BaCo2Sn2O7 [C2/m] by r2SCAN+U (remark: without LO-TO splitting) -> highest optical phonon frequency at Γ 737 cm⁻¹
CuInAl4S8 [#160] by DFT-r2SCAN (remark: without LO-TO splitting) -> highest optical phonon frequency at Γ 427 cm⁻¹
InAlO3 [#62] by DFT-r2SCAN (remark: without LO-TO splitting) -> highest optical phonon frequency at Γ 705 cm⁻¹
NaBa3PdO6 [#167] by DFT-r2SCAN (remark: without LO-TO splitting) -> highest optical phonon frequency at Γ 541 cm⁻¹
K7CaGd2B15O30 [#155] by DFT-r2SCAN (remark: has imaginary modes; without LO-TO splitting) -> highest optical phonon frequency at Γ 1528 cm⁻¹
Br [#64] by r2SCAN+rVV10 (remark: has imaginary modes; without LO-TO splitting) -> highest optical phonon frequency at Γ 266 cm⁻¹ [experiment: highest zone-centre phonon = 301 cm⁻¹ (Raman spectroscopy)]
Ge [P43212] by DFT-r2SCAN (remark: without LO-TO splitting) -> highest optical phonon frequency at Γ 285 cm⁻¹ [experiment: Ge (Fd-3m): highest zone-centre phonon = 301 cm⁻¹ (Raman spectroscopy)]
Rb4Cd3Cl10 [#139] by r2SCAN+rVV10 (remark: has imaginary modes; without LO-TO splitting) -> highest optical phonon frequency at Γ 269 cm⁻¹
CsGdZnTe3 [#63] by r2SCAN+rVV10 (remark: without LO-TO splitting) -> highest optical phonon frequency at Γ 188 cm⁻¹
La3Mg2Sb3O14 [#166] by DFT-r2SCAN (remark: has imaginary modes; without LO-TO splitting) -> highest optical phonon frequency at Γ 756 cm⁻¹
ZnC6H2O4N2·2H2O [#2] by r2SCAN+rVV10 (remark: without LO-TO splitting) -> highest optical phonon frequency at Γ 3389 cm⁻¹
CaIrTeO6 [P-31c] by DFT-r2SCAN (remark: without LO-TO splitting) -> highest optical phonon frequency at Γ 688 cm⁻¹
BaNpO4(OH)·H2O [#2] by DFT-r2SCAN (remark: without LO-TO splitting) -> highest optical phonon frequency at Γ 3609 cm⁻¹
Ti5Al2C3 MAX phase by DFT-r2SCAN (remark: without LO-TO splitting) -> highest optical phonon frequency at Γ 673 cm⁻¹
In2S3 [Cm] by r2SCAN+rVV10 (remark: without LO-TO splitting) -> highest optical phonon frequency at Γ 298 cm⁻¹ [experiment: In2S3 (tetragonal defect spinel, I41/amd): highest zone-centre phonon = 367 cm⁻¹ (Raman scattering)]
MnZrTaO6 [P42nm] by r2SCAN+U (remark: has imaginary modes; without LO-TO splitting) -> highest optical phonon frequency at Γ 807 cm⁻¹
Ce(AsO4)F [#62] by DFT-r2SCAN (remark: without LO-TO splitting) -> highest optical phonon frequency at Γ 916 cm⁻¹
SO2Cl2 [Fdd2] by r2SCAN+rVV10 (remark: has imaginary modes; without LO-TO splitting) -> highest optical phonon frequency at Γ 1421 cm⁻¹
ordered Cs0.5Li0.5Cl [#15] by r2SCAN+rVV10 (remark: without LO-TO splitting) -> highest optical phonon frequency at Γ 430 cm⁻¹
LaAg(SO4)2 [#164] by DFT-r2SCAN (remark: has imaginary modes; without LO-TO splitting) -> highest optical phonon frequency at Γ 1111 cm⁻¹
Ba2RuH6 [#225] by DFT-r2SCAN (remark: without LO-TO splitting) -> highest optical phonon frequency at Γ 1723 cm⁻¹
CsNaTe [#129] by r2SCAN+rVV10 (remark: without LO-TO splitting) -> highest optical phonon frequency at Γ 175 cm⁻¹
NdFe3(BO3)4 [#155] by r2SCAN+U (remark: without LO-TO splitting) -> highest optical phonon frequency at Γ 1305 cm⁻¹ [experiment: highest zone-centre phonon = 1302 cm⁻¹ (powder, IR absorption in KBr)]
K2HfF6 [#15] by DFT-r2SCAN (remark: without LO-TO splitting) -> highest optical phonon frequency at Γ 549 cm⁻¹